First-principles data

| Crystal | experiment | Theory | Volume per atom [A^3/atom] |
|---|---|---|---|
| rock salt vanadium mononitride | volume 8.79 Å³/atom (diffraction) | r2SCAN+rVV10 | 9 |
| half-Heusler BiLaPd | - | GGA-PBE | 28 |
| cubic perovskite potassium trifluoronickelate | - | MS2 | 13 |
| MgCu2-type V$_2$Zr | volume 17.23 Å³/atom (diffraction) | rVV10 | 17 |